Simulation summary

Task: estimate the AM05 result for monoclinic copper monoxide (remark: the same as without the splitting, since it is a metal in AM05).
Answer: ω$_{max}$(Γ) with LO-TO splitting 539 cm⁻¹

Q: What does revTPSS give for Na$_{2}$SrGeS$_{4}$ (R3c)?
A: The volume per atom is 23.6 Å3/atom.
In the lab, Na2SrGeS4 (R3c) shows a volume of 23.15 Å³/atom (296 K, diffraction).

Q: What does r2SCAN give for disilver tungstate (Pnn2)?
A: The volume per atom is 13.5 Å3/atom.

Q: What does optB86b-vdW give for ferroelectric LiTaO3 (R3c)?
A: The speed of sound for longitudinal waves is 5.81 km s⁻¹, the transverse elastic wave velocity is 3.47 km s⁻¹ and the Debye characteristic temperature is 520 K.
Measurements on LiTaO3 (R3c) find a longitudinal speed of sound of 6.2 km/s (single crystal), a transverse speed of sound of 3.514 km/s (trigonal, 298 K, Hill average of measured adiabatic single-crystal elastic constants) and a Debye temperature of 504 K (from elastic constants, tantalum-rich crystal).

Task: estimate the PBE+D3 result for LaPO4 (P21/c).
Answer: compression modulus 111 GPa
As measured, it has a bulk modulus of 99 GPa (monazite).

Q: What does G₀W₀@PBE give for SnNb2O6 (C2/c) (on the r2SCAN structure)?
A: The calculated min. direct gap is 3.19 eV.

Q: What does PBEsol give for SnGeS3 (P21/c)?
A: The enthalpy of formation is -0.40 eV/atom.

Q: What does revPBE give for trimanganese silicide (Fm-3m)?
A: The magnetic moment is 0.25 μB/atom.

Q: What does revPBE+D3 give for A15 Mo3Si (Pm-3n)?
A: The volume per atom is 14.1 Å3/atom.
In experiments on it, the volume is 14.61 Å³/atom (diffraction).

Q: What does AM05 give for K$_{2}$AgIn$_{3}$Se$_{6}$ (C2/c)?
A: The volume per atom is 30.7 Å3/atom.
Experiment gives it a volume of 29.69 Å³/atom (293 K, diffraction).

Q: What does RPBE give for K$_{2}$CuNbS$_{4}$ (Fddd)?
A: The volume per atom is 30.1 Å3/atom.
Measurements on it find a volume of 26.50 Å³/atom (diffraction).

Task: estimate the r²SCAN+rVV10 with independent particles and HSE06's gap, where absorption reaches 1 per μm result for Ba$_{3}$Ta$_{2}$Se$_{9}$ (P2$_{1}$/c) (cell and ions relaxed in r2SCAN+rVV10).
Answer: calculated optical bandgap 2.02 eV
In the lab, Ba3Ta2Se9 (P21/c) shows a band gap of 1.6 eV (monoclinic Ba3TM2Se9 type, powder, 298 K, UV-vis diffuse reflectance).

Task: estimate the HSEsol result for Gd$_{4}$GaSbS$_{9}$ (Aea2).
Answer: volume per atom 21.8 Å3/atom
In the lab, it shows a volume of 22.16 Å³/atom (293 K, diffraction).

Q: What does r2SCAN give for Ga4SnS7 (Pc)?
A: The binding energy per atom relative to free atoms is 3.70 eV/atom.

Task: estimate the BEEF-vdW result for 1:2 ordered perovskite barium magnesium tantalum oxide.
Answer: enthalpy of formation -3.08 eV/atom

Task: estimate the BEEF-vdW result for CaWO4 (I41/a) (remark: without LO-TO splitting).
Answer: highest-frequency Γ mode without LO–TO splitting 890 cm⁻¹
In experiments on it, the highest zone-centre phonon is 912 cm⁻¹ (scheelite, quoted from earlier observation).